Computed values

At the DFT-PBE level, CuSiN2 in Pna21 (at 2.5 GPa) shows a volume of 10 Å³/atom.
At the DFT-r2SCAN level, CrTi3CN3 in Cm, #8 shows a volume of 9 Å³/atom.
According to DFT-PBE, Sc3BSn in Pm-3m has a volume of 20 Å³/atom. In experiments on it, the volume is 19.10 Å³/atom (diffraction).
At the SCAN level, ordered YSc2.5Al0.5N4 in C222, #21 shows a volume of 12 Å³/atom.
At the DFT-PBEsol level, Sn3Ge2Si in Cm, #8 (-1.2% uniaxial strain along [100]) shows a volume of 28 Å³/atom.
According to PET-OMat-S (machine-learned potential), TaNaO2S in P4/mmm, #123 has a volume of 16 Å³/atom.
According to CHGNet 0.3.0 (machine-learned potential), barium monoferrite (Fe2BaS4) (-2% uniaxial strain along [100]) has a volume of 21 Å³/atom.
According to DFT-PBEsol, In6NP2As3 in P3m1, #156 has a volume of 25 Å³/atom.
According to MACE-MPA-0 (machine-learned potential), GeTeSe4 in Cmmm, #65 has a volume of 28 Å³/atom.
According to SevenNet-0 (machine-learned potential), Ni6PtCo3Fe2 in Pm, #6 (+2% biaxial strain in the (010) plane) has a volume of 11 Å³/atom.
At the DFT-r2SCAN level, NbTiN2 in Imma, #74 shows a volume of 10 Å³/atom.
According to DFT-r2SCAN, ordered Cd0.2Mg0.8O in I-4m2, #119 (+1.6% biaxial strain in the (001) plane) has a volume of 13 Å³/atom.
At the MEAM (force field) level, Pd in Cmcm shows a volume of 15 Å³/atom. Measurements on Pd (Fm-3m) find a volume of 14.71 Å³/atom (diffraction).
At the MACE-MPA-0 (machine-learned potential) level, ordered NbAs0.25P0.75 in C2, #5 (-3% uniaxial strain along [010]) shows a volume of 16 Å³/atom.
At the PET-OMAD-S+D3(BJ) (machine-learned potential) level, AlGa3In2Sb6 in P3m1, #156 shows a volume of 30 Å³/atom.
At the DFT-PBE level, CuAu-ordered InGaSb2 in P-4m2 shows a volume of 33 Å³/atom.
At the SevenNet-l3i5 (machine-learned potential) level, Ni3Pb2S2 in R-3m (+3% biaxial strain in the (0001) plane) shows a volume of 19 Å³/atom. In the lab, unstrained Ni3Pb2S2 (R-3m) shows a volume of 17.51 Å³/atom (diffraction).
According to DFT-PBE, PtFe2B2 in Cmcm, #63 has a volume of 10 Å³/atom.
According to EAM (force field), TaMoCo3Ni3 in Pm (-0.75% biaxial strain in the (001) plane) has a volume of 12 Å³/atom.
At the SevenNet-0 (machine-learned potential) level, LiMoPO5 in Pnma (-0.5% biaxial strain in the (100) plane) shows a volume of 12 Å³/atom.
At the DFT-PBEsol level, Al4PAs3 in Pmm2 shows a volume of 22 Å³/atom.
At the DFT-PBE level, CuPt-ordered InAs0.5Sb0.5 shows a volume of 33 Å³/atom.
According to AM05, NaHNb2O6 in R3 has a volume of 12 Å³/atom.
At the PBE+D3(BJ) level, ZrWS3Se in P3m1, #156 shows a volume of 20 Å³/atom.